DFT (PBE) predicts that niobium-tin (Nb3Sn) (Pm-3n) (on the lattice of Nb3Ge) has an electronic DOS in a window of about ±0.2 eV centered on the Fermi energy of 1.372 states/eV per atom.
DFT (PBE) predicts that a sheet of NbWReS6 (+1% uniaxial strain in its plane, at right angles to a shortest lattice vector) has a conduction band minimum below the vacuum level of 4.45 eV.
rev-vdW-DF2 predicts that VMo3S2Te6 (Pmm2) (+3% biaxial strain in the (010) plane) has a d_max from Te to its first coordination shell of 2.803 Å and a relative change in the (010) interplanar spacing of -2.459 %.
RPBE predicts that SnSi5 (P3m1) has an atomic volume of 23.2 A^3/atom.
PET-OMat-S (machine-learned potential) predicts that PtPbAs2 (R3m) (at 4 GPa) has an atomic volume of 25.7 A^3/atom.
PET-MAD-S 1.6 (machine-learned potential) gives hexagonal zinc selenide (+1.5% biaxial strain in the (0001) plane) an atomic volume of 23.3 A^3/atom. Measurements on unstrained ZnSe (P63mc) find a volume of 22.39 Å³/atom (diffraction).
DFT (r2SCAN) predicts that ordered Hf0.5Zr0.5O2 (P2_1/m) (on the lattice of HfTiO4) has an ε(0) of 7.0. Experimentally, Hf0.5Zr0.5O2 (alloy, mixed orthorhombic/tetragonal) has a static permittivity of 61 (298 K, 10 nm ALD film, oxygen-deficient (0.1 s ozone dose), 1 kHz, zero bias, small-signal capacitance).
GLLB-SC gives KLi6BiO6 (R-3m) (+1% uniaxial strain along [1-100]) an electron effective mass of 0.66 m₀.
PET-OMAD-S (machine-learned potential) gives ordered Sn0.5Si0.5O2 (P2_1/c) (+2% uniaxial strain along [100]) an atomic volume of 9.9 A^3/atom.
hybrid DFT (HSE06) predicts that GaIn2Sb3 (Imm2) (+2.4% uniaxial strain along [100]) has a theoretical minimum direct band gap of 0.356 eV.
DFT (PBE) predicts that cristobalite-type aluminum phosphate (I-4) has an E_form of -2.67 eV atom⁻¹. Measurements on AlPO4 (phase not stated) find a formation enthalpy of -1733 kJ/mol (298 K).
DFT (r2SCAN) predicts that ordered Ga0.5Al0.5P (P3m1) (at 8 GPa) has a ΔV/V_0 of -7.302 %.
PBE+D3(BJ) gives CdTeMoO6 (P-42_1m) (+2% biaxial strain in the (001) plane) a lattice parameter a of 5.404 Å, a cell length c of 8.954 Å, a density of 5.486 g cm⁻³, a nearest-neighbor distance averaged over all atoms of 1.878 Å, a smallest first-neighbour distance of molybdenum of 1.723 Å and a d_max from Mo to its first coordination shell of 1.879 Å. When unstrained CdTeMoO6 (tetragonal, P-421m) is measured, a = 5.286 Å and the density is 5.59 g/cm³ (directly measured density).
hybrid DFT (HSE06) gives Sn2SbVO6 (Amm2) (on the lattice of Sn2SbNbO6) a theoretical minimum direct band gap of 1.969 eV.
DFT (PBEsol) predicts that Mo6W (Fmmm) (+2.25% biaxial strain in the (001) plane) has a lattice parameter a of 3.203 Å, a b-axis lattice constant of 4.533 Å, a cell length c of 30.44 Å, a density of 11.41 g cm⁻³, a nearest-neighbor distance averaged over all atoms of 2.699 Å and a smallest first-neighbour distance of molybdenum of 2.695 Å.
revPBE+D3(BJ) predicts that 4H-zinc sulfide (-4.5% biaxial strain in the (0001) plane) has an atomic volume of 18.0 A^3/atom. Measurements on unstrained ZnS (4-layer polytype, P63mc) find a volume of 19.81 Å³/atom (diffraction).
PBE+U gives In3Cu2Gd5 (Cmcm) a lattice parameter a of 14.54 Å, a b-axis lattice constant of 6.920 Å and a cell length c of 10.47 Å.
DFT (PBEsol) predicts that BaBrI (F-43m) (at 4 GPa) has a min. optical phonon freq. at Γ (imag. as negative) of 105.8 cm^-1.
HSE06@PBE gives cubic BaZrO3 (Pm-3m) (started as R3m) a theoretical minimum direct band gap of 5.295 eV. As measured, it has a smallest direct gap of 4.89 eV (cubic perovskite, UV-visible transmittance).
DFT (PBEsol) gives Nb3TaSn2Ge4Sb2 (I4mm) an E_form of -0.33 eV atom⁻¹.
DFT (r2SCAN) predicts that ScNiO3 (P4mm) has an electronic DOS in a window of about ±0.2 eV centered on the Fermi energy of 0.294 states/eV per atom.
DFT (PBEsol) predicts that SnGeSi2O8 (P1) (+1.6% uniaxial strain along [001], other dimensions held) has a theoretical band gap of 2.85 eV.
revPBE gives AlInCu2O4 (P-3m1) (on the lattice of Cu2GaAlO4) a theoretical band gap of 0.80 eV.
PET-MAD-S 1.6 (machine-learned potential) predicts that Sn2GeTe3 (P-3m1) (-1% uniaxial strain along [0001]) has an atomic volume of 30.4 A^3/atom.
MACE-MPA-0+D3(BJ) (machine-learned potential) predicts that P4O3S3 (C2) has an atomic volume of 19.0 A^3/atom.
PBEsol+D3(BJ) predicts that BaCaSn2O6 (P4/mmm) has a theoretical minimum direct band gap of 2.011 eV.
DFT (PBEsol) predicts that a two-dimensional structure of WSSe (+1.5% biaxial strain in its plane) has a min. optical phonon freq. at Γ (imag. as negative) of 200.5 cm^-1.
HSE06@PBE gives Zn3Cd2MgO6 (P3m1) a theoretical minimum direct band gap of 1.443 eV.
DFT (PBEsol) predicts that CrZr4N5 (I4/m) has a net magnetization of 0.27 μB per atom.
DFT (LDA) predicts that Mo2S3Se (P3m1) has a m_h* (harmonic average over directions) of 0.831 m₀.
HSE06@PBE gives CdZnSe2 (P3m1) (on the lattice of CdZnS2) a theoretical band gap of 1.89 eV. As measured, unstrained CdZnSe2 (alloy, F-43m) has a band gap of 2.1 eV (experimental value quoted from Adachi's 2009 compilation).
PBE+D3(BJ) gives MgGeO2 (Amm2) a theoretical minimum direct band gap of 1.386 eV.